Calculated properties

Task: estimate the r2SCAN result for cubic Co<sub>3</sub>NiN (space group Pm-3m, cubic).
Answer: mean atomic volume 10.1 Å³ per atom

Task: estimate the r2SCAN+rVV10 result for triclinic ZnInGaTe<sub>2</sub>S<sub>2</sub> (space group P1, triclinic).
Answer: mean atomic volume 27.1 Å³ per atom

Q: What does r2SCAN give for MoPdPt4 (space group C2/m)?
A: The mean atomic volume is 15.1 Å³ per atom.

Q: What does r2SCAN give for Sr2Ag3AlGe4 (space group P-4m2)?
A: The mean atomic volume is 21.4 Å³ per atom.

Q: What does r2SCAN give for orthorhombic Ca2Si (space group Pnma)?
A: The mean atomic volume is 27.5 Å³ per atom.

Experimentally, Zr(IO3)4 (P4/n) has a volume of 15.47 Å³/atom (diffraction).
Task: estimate the r2SCAN+rVV10 result for tetragonal Zr(IO<sub>3</sub>)<sub>4</sub> (space group P4/n, tetragonal).
Answer: mean atomic volume 15.2 Å³ per atom

Task: estimate the r2SCAN+rVV10 result for tetragonal Cs<sub>2</sub>Sr<sub>2</sub>AsP (space group P4mm, tetragonal).
Answer: mean atomic volume 39.3 Å³ per atom

Q: What does r2SCAN+rVV10 give for monoclinic Co<sub>2</sub>RhTa<sub>4</sub>Se<sub>12</sub> (space group C2/m, monoclinic)?
A: The mean atomic volume is 21.2 Å³ per atom.

Q: What does r2SCAN give for Ag5Au6Ga (space group Immm)?
A: The mean atomic volume is 17.3 Å³ per atom.

Q: What does r2SCAN give for tetragonal VMnRu<sub>2</sub> (space group P4/mmm, tetragonal)?
A: The mean atomic volume is 13.4 Å³ per atom.

Q: What does r2SCAN give for Rh4PdPt8 (space group C2/m)?
A: The mean atomic volume is 14.9 Å³ per atom.

Task: estimate the r2SCAN result for monoclinic CoNi<sub>2</sub> (space group Pm, monoclinic).
Answer: mean atomic volume 10.6 Å³ per atom

Q: What does r2SCAN give for rhombohedral KRhSeS (space group R3m, rhombohedral)?
A: The mean atomic volume is 21.6 Å³ per atom.

Q: What does r2SCAN give for monoclinic Hg<sub>2</sub>B<sub>12</sub>H<sub>12</sub> (space group P2<sub>1</sub>/c, monoclinic)?
A: The mean atomic volume is 10.7 Å³ per atom.

Q: What does r2SCAN give for half-Heusler ScAuPb?
A: The mean atomic volume is 23.7 Å³ per atom.

In the lab, SiO2 (P3121) shows a volume of 12.56 Å³/atom (diffraction).
Q: What does r2SCAN give for orthorhombic silica (space group Ima2, orthorhombic)?
A: The mean atomic volume is 17.9 Å³ per atom.